First-principles data

- BaSbO3 (space group R-3), -2.25% equibiaxial strain in (11-20), other strain components zero: DFT (PBEsol) computed minimum vertical band gap 1.664 eV [lab value: unstrained BaSbO3 (breathing-distorted cubic perovskite, Fm-3m): smallest direct gap 2.54 eV (powder, 300 K, diffuse reflectance spectroscopy)]